crystal & space group & system & experiment & method & remark & result \\
\hline
monoclinic Gd₂Si₂O₇ & #14 & (010) face, 16.5-Å-thick slab & - & DFT-PBEsol & - & electron affinity (EA) 3.3 eV \\
Sn5SSe4 & I4/mmm & (110) surface, 11.8 Å film & - & r²SCAN+rVV10 & - & electron affinity (EA) 3.5 eV \\
tetragonal Nb₆WRh & #139 & - & - & DFT-HSE06 & doubtful: it includes the strain energy of another functional's geometry & ΔHf -0.2 eV/atom \\
rhombohedral Nb₂CrMo₃ & #166 & - & - & OFR2 & - & atomic volume 16 A^3/atom \\
TiVO4 & Imm2 & (010) surface, 3.8 Å film & - & HSEsol & - & calculated bandgap energy 1.9 eV \\
monoclinic K₂HOBr & #11 & (100) face, 19.0-Å-thick slab & - & PBEsol+D3 & doubtful: it includes the strain energy of another functional's geometry & surface energy σ 0.3 J m⁻² \\
orthorhombic ordered Sr₀.₅Ca₀.₅Al₂O₄ & #44 & neutral Al interstitial (Alᵢ), 42-atom cell, μi = μi(pure element) & - & DFT-HSE06 & - & formation enthalpy 4.2 eV \\
trigonal Nb₆SnS₈ & #147 & Se-on-S substitution (SeS) (4-fold site), 1/24 substitution & - & DFT-HSE06 & - & DOS near EF (about ±0.4 eV) 0.135 states/eV per atom \\
monoclinic ordered PbS₀.₂₅Se₀.₅Te₀.₂₅ & #10 & neutral Pb on the Te site (PbTe), cell size N_atoms = 32 & - & DFT-r2SCAN & doubtful: the moment doesn't fit the electron count, so bands are partly filled on this k-mesh & calculated energy separation between the highest filled and lowest empty states 0.000 eV \\
orthorhombic ordered Ba₀.₅Sr₁.₅SnO₄ & #38 & - & - & DFT-HSE06 & - & ΔHf -2.5 eV/atom \\
hexagonal Mg₅Zn & #187 & - & - & MS0 & - & DOS near EF (about ±0.2 eV) 0.348 states/eV per atom \\
cubic inverse perovskite Ca₃SiO & - & - & Ca3SiO (Pnma): band gap = 0.87 eV (powder, diffuse reflectance) & DFT-HSE06 & - & calculated largest eigenvalue gap in the neighborhood of the Fermi level 0.465 eV; calculated energy separation between the highest filled and lowest empty states 0.465 eV \\
monoclinic ordered AgBS₀.₅Se₁.₅ & #5 & (100) face, 13.5-Å-thick slab & - & DFT-HSE06 & - & ionization potential 6.3 eV \\
ZrGe3 & Cmcm & (001) surface, 9.6 Å film & - & DFT-r2SCAN & - & surface energy σ 1.1 J m⁻² \\
orthorhombic LaIrPd & #74 & - & - & HSE12s & - & atomic volume 19 A^3/atom \\
tetragonal Co₂PtNi & #139 & neutral Ni on the Pt site (NiPt), 36-atom cell, μi = μi(pure element) & - & DFT-PBEsol & - & formation enthalpy 0.4 eV \\
HfIrCoAl & F-43m & - & - & optB86b-vdW & - & DOS near EF (about ±0.2 eV) 0.398 states/eV per atom; Fermi-surface average of vF 3.739 10⁵ m/s; spin polarization around the Fermi energy 43.08 %; maximum local spin moment 0.907 Bohr magnetons \\
orthorhombic Sr₂Pd₃AsP₂ & #71 & - & - & SG4 & - & DOS near EF (about ±0.4 eV) 0.401 states/eV per atom \\
tetragonal InSn & #141 & (110) face, 3.4-Å-thick slab & - & BEEF-vdW & doubtful: it includes the strain energy of another functional's geometry & surface energy σ 0.5 J m⁻² \\
monoclinic RuCl₂Br & #9 & neutral Cl vacancy (VCl) (site 1 of 2), cell size N_atoms = 32 & - & HSE06+D3(BJ) & - & DOS near EF (about ±0.4 eV) 0.291 states/eV per atom \\
monoclinic FeAs₄ & #12 & (001) face, 4.6-Å-thick slab & - & rev-vdW-DF2 & - & work function Φ 4.8 eV \\
trigonal KMnSbI₆ & #149 & (11-20) face, 7.6-Å-thick slab & - & DFT-HSE06 & - & electron affinity (EA) 3.7 eV \\
orthorhombic ordered In₀.₅Ga₀.₅P₀.₅Sb₀.₅ & #24 & neutral P vacancy (VP), cell size N_atoms = 32 & - & DFT-PBEsol & - & calculated energy separation between the highest filled and lowest empty states 0.000 eV \\
BaCaCuAl & R3m & neutral Cu vacancy, 28-atom cell, from the pure elements & - & DFT-HSE06 & doubtful: it includes the strain energy of another functional's geometry & formation enthalpy 1.0 eV \\
orthorhombic VOF₂ & #34 & Mn-on-vanadium substitution (Mn_V), 1/8 substitution & - & DFT-HSE06 & doubtful: it includes the strain energy of another functional's geometry & substitution energy E_sub 5.0 eV \\
CrIr3 & Pm-3m & - & - & DFT-r2SCAN & - & ΔHf -0.2 eV/atom \\
orthorhombic ordered ZrW₀.₅Mo₀.₅S₄ & #25 & Se-on-S substitution (SeS) (next to 2 Mo and 1 Zr), 1/16 substitution & - & DFT (LDA) & doubtful: it includes the strain energy of another functional's geometry & substitution energy E_sub 0.7 eV \\
rhombohedral Y₈As₄PSe₃ & #166 & neutral As on the Se site (AsSe), cell size N_atoms = 32 & - & r²SCAN+SOC & - & DOS near EF (about ±0.4 eV) 0.253 states/eV per atom \\
tetragonal CaCu₂Al₂ & #139 & (100) face, 4.1-Å-thick slab & - & DFT-r2SCAN & - & surface energy σ 1.2 J m⁻² \\
Ti3Se2 & I4/mmm & Cl substituting for Se, 1 in 10 & - & r²SCAN+D3(BJ) & - & length of lattice vector a 3.339 Å; c lattice constant 16.27 Å; average bond length at the dopant site (5 nearest neighbors) 2.551 Å; volume change per atom -0.676 % \\
chalcopyrite MgSiP₂ & #122 & Nb-on-Mg substitution (NbMg), 1/10 substitution & - & DFT-r2SCAN & - & total spin moment ms of the cell 1.036 Bohr magnetons; maximum local spin moment 0.665 Bohr magnetons \\
RbTaP2O8 & C2/m & F substituting for O (site 2 of 3), 1 in 24 & - & DD-r²SCANH & doubtful: a hybrid seldom loses a moment, so this one has probably kept a false state from its start & calculated largest eigenvalue gap in the neighborhood of the Fermi level 5.709 eV; calculated energy separation between the highest filled and lowest empty states 0.000 eV; total spin moment ms of the cell 0.000 Bohr magnetons; maximum local spin moment 0.219 Bohr magnetons \\